Calculated properties

Formula; Space group; Functional; Incompressibility [GPa]; expt.
IrV9; C2/m, no. 12; PBEsol; 222; -
AlN3Sc4; P63/mmc, no. 194; HSE06; 148; -
chalcopyrite AgAlS2; I-42d, no. 122; MACE-MPA-0 (machine-learned potential); 59; -
Ag2FeLa5; Pbam, no. 55; PET-OMat-S (machine-learned potential); 35; -
Ge2Hf2Ta; P4/mbm, no. 127; SevenNet-0 (machine-learned potential); 155; -
Cd2OSe; I-42d, no. 122; r²SCAN; 75; -
Cu8GeSi; P4/m, no. 83; PBEsol; 160; -
BeZnTe2; Pmn21; r²SCAN; 55; -
Fe4Ni5Pd; Pmmm, no. 47; r²SCAN; 193; -
Zr5ScSn2; I4/mmm; PBEsol; 104; -
Al2O3S3Si2; P1, no. 1; SevenNet-l3i5 (machine-learned potential); 68; -
Sb6Se6Te2S; Cm; MACE-MPA-0+D3(BJ) (machine-learned potential); 30; -
MgO3Ti; P-1, no. 2; MACE-MPA-0 (machine-learned potential); 78; MgO3Ti (R-3): bulk modulus = 161 GPa (single crystal, high-pressure single-crystal X-ray diffraction)
Ru2Ir3Co2; C2/m; PET-OMat-S (machine-learned potential); 255; -
Fr2I6Th; P-3m1, no. 164; PET-MAD-S 1.6 (machine-learned potential); 6; -
Al4InIr5; P4/mmm, no. 123; PET-MAD-S 1.6 (machine-learned potential); 197; -